Computed values

orthorhombic CdCs2Ge3Se8 [P2_12_12_1, no. 19]
functional: GGA-PBEsol
calculated VBM–CBM gap: 1.42 eV
measured: band gap 2.49 eV (orthorhombic)

calcite-type BO3V [R-3c, no. 167]
functional: RPBE
calculated VBM–CBM gap: 0.00 eV

monoclinic B5BaKO9 [P2_1/c, no. 14]
functional: AM05
calculated VBM–CBM gap: 5.18 eV

KI [Fm-3m]
functional: BEEF-vdW
calculated VBM–CBM gap: 3.96 eV
measured: band gap 6.3 eV (rocksalt, 80 K, direct, Γ15(3/2)-Γ1 interband threshold, optical absorption)

Y2Mo4O15 [P21/c], on the r2SCAN structure
functional: G0W0 from r2SCAN
calculated VBM–CBM gap: 5.73 eV
measured: optical gap 3.5 eV (roughly, from a Tauc plot for an indirect gap, at an unstated temperature, by diffuse reflectance, on a powder)

defect chalcopyrite HgGa2Se4 [I-4], on the r2SCAN+rVV10 structure
functional: G0W0 from r2SCAN
calculated VBM–CBM gap: 2.18 eV
measured: band gap 1.95 eV (defect chalcopyrite, 298 K)

chalcopyrite-type P2SiZn
functional: revPBE+D3
calculated VBM–CBM gap: 1.27 eV
measured: band gap 2.07 eV (chalcopyrite, pseudodirect)

PbBiO2Cl [Cmcm], on the r2SCAN structure
functional: PBE0
calculated VBM–CBM gap: 3.76 eV
measured: optical gap 2.45 eV (at an unstated temperature, by diffuse reflectance, on a powder)

CsTbCdSe3 [Cmcm]
functional: r2SCAN0
remark: 4f levels left out
calculated VBM–CBM gap: 4.07 eV
measured: band gap 2.67 eV (single crystal, (010) face)

Cs2Cd3Te4 [Ibam], on the r2SCAN+rVV10 structure
functional: an optimally tuned hybrid with spin-orbit coupling
calculated VBM–CBM gap: 2.78 eV
measured: band gap 2.45 eV (single crystal, direct, undoped)

tetragonal NaO10Te4Y [P4_2/nbc, no. 133], geometry optimized with r2SCAN
functional: PBEsol-1/2
calculated VBM–CBM gap: 4.58 eV

hexagonal O6RbScSe2 [P6_3mc, no. 186]
functional: LAK
calculated VBM–CBM gap: 4.70 eV
measured: optical gap 4.9 eV (298 K, UV-vis diffuse reflectance)